Computed values

* Nb2TaC3 (Immm), -2.25% uniaxial strain along [001]: r2SCAN meta-GGA lattice constant a 3.191 Å, cell parameter along the b axis 4.488 Å, cell parameter along the c axis 9.285 Å, density 10.06 g/cm³, nearest-neighbor distance averaged over all atoms 2.219 Å, shortest Ta–X distance (X in the first shell) 2.208 Å
* ordered Co2Si0.25Ge0.75 (P-6m2), at 2.5 GPa: LAK computed E_gap 0.0 eV
* SnOS (P213): DFT (PBEsol) (remark: doubtful: the gap is so narrow that the bands may be inverted) orientationally averaged effective hole mass (harmonic average) 1.372 m_e
* Li2TaNbS6 (R3): DFT-LDA orientationally averaged effective hole mass (harmonic average) 0.711 m_e
* rutile SnO2 (P42/mnm), +2.4% biaxial strain in the (110) plane, other dimensions held: rigid-ion Morse (force field) lowest Γ-point phonon frequency excluding acoustic modes (imaginary reported as negative) 163.5 cm^-1
* theta-Al2O3, +3% biaxial strain in the (001) plane, other dimensions held: GLLB-SC computed E_gap 7.5 eV [experiment: unstrained Al2O3 (θ, C2/m): band gap 7.4 eV]
* AgCd2GaS4 (Pmn21): PET-OMAD-S (machine-learned potential) volume 23 Å³ per atom [experiment: volume 23.30 Å³/atom (293 K, diffraction)]
* Ge2Si3 (C2/m), -1.2% biaxial strain in the (001) plane: DFT (PBEsol) volume 21 Å³ per atom